First-principles data

Formula	Space group	Case	experimental value	Functional	Result
Pd2CoSn4	C2/m	+3% biaxial strain in the (001) plane, other dimensions held	-	PBEsol	DOS within ~0.2 eV of E$_{F}$ 0.497 states/eV per atom; E$_{strain}$ 22.18 meV per atom; average in-plane stress (tensile positive) 5.596 GPa
WCo$_{2}$	Fd$\bar{3}$m	-	-	PET-OMat-S (machine-learned potential)	volume 12 Å³/atom
Tl$_{2}$O	R$\bar{3}$m	-	volume = 22.51 Å³/atom (diffraction)	LDA	volume 22 Å³/atom
Mg$_{3}$Zn$_{3}$S$_{2}$Se$_{4}$	P3m1	at 4 GPa	-	PET-OMat-S+D3(BJ) (machine-learned potential)	volume 22 Å³/atom